DFT results

At the rVV10 level, BaBr₂O₄ in Ccce shows a lowest optical phonon at the zone centre (negative if imaginary) of 48.83 cm⁻¹.

At the MACE-MPA-0 (machine-learned potential) level, BaCd₃Se₄ in P6₃/mmc shows a formation energy of -0.82 eV per atom.

At the LDA level, YCuOSe in P4/nmm shows a formation energy of -2.18 eV per atom.

According to GW (G0W0@HSE06), As₂HgK₂Na₂ in R3̄m has a computed band gap of 1.82 eV.

According to r2SCAN, stannite-type Cu₂HgSnTe₄ (biaxially strained by +2.25% in the (001) plane, cell otherwise fixed) has an energy relative to the unstrained cell of 9.460 meV/atom and a mean in-plane stress, positive in tension of 2.111 GPa.

At the HSE06 level, rocksalt PbTe (uniaxial strain ∥ [111]: +3.6%) shows a computed smallest direct gap of 1.133 eV, an energy relative to the unstrained cell of 5.929 meV/atom and a uniaxial stress, positive in tension of 1.565 GPa. Measurements on unstrained PbTe (rocksalt, Fm-3m) find a smallest direct gap of 0.32 eV (300 K, direct).

At the PBEsol level, MgO in P3m1 (+3.6% shear, axes [11̄00] and [112̄0]) shows a static dielectric constant of 6.1. Experiment gives unstrained MgO (phase not stated) a static permittivity of 10 (77 K, at 10 GHz).

According to r²SCAN+SOC, AlMnNiRu in F4̄3m (uniaxial strain ∥ [001]: +2.25%) has a net magnetic moment of 1.02 μB per atom.

At the HSE06 level, AlCu₂S₄Sc in I4̄2m shows a formation energy of -1.17 eV per atom.

At the LDA level, MgTiCuZn in F-43m (+1% biaxial strain in the (110) plane) shows a density of states within about 0.2 eV of the Fermi level of 0.519 states/eV per atom, a mean Fermi velocity of 4.210 10⁵ m/s, an energy relative to the unstrained cell of 2.145 meV/atom and a mean in-plane stress, positive in tension of 2.234 GPa.

At the PET-OMAD-S (machine-learned potential) level, Si-III (pressurized to 6 GPa) shows a volume of 16.9 Å³ per atom. In experiments on Si (Ia-3) at ambient pressure, the volume is 18.26 Å³/atom (diffraction).

According to HSE06, Ag₂PbS₂ in P3̄m1 (same cell size and shape as BaAg₂S₂) has a computed band gap of 1.15 eV.

According to PBEsol, InSc₂Zn in P4/mmm has an elastic constant C13 of 68.04 GPa, an elastic constant C33 of 100.1 GPa, an elastic constant C44 of 73.85 GPa, a Poisson's ratio (Hill average) of 0.274, a longitudinal speed of sound in a polycrystal of 4.876 km/s and a transverse speed of sound in a polycrystal of 2.720 km/s.

According to SG4, Ag2SnSTe2 in P3m1 has a formation energy of -0.12 eV per atom.

At the LDA level, As₃Hg₂SbSn₂ in C2 shows a volume of 29.3 Å³ per atom.

At the HSE06 level, Ga₃InP₃Sb in Pm (+6.75% shear, axes [010] and [100]) shows a computed smallest direct gap of 0.436 eV, an energy relative to the unstrained cell of 14.56 meV/atom and a shear stress of 2.904 GPa.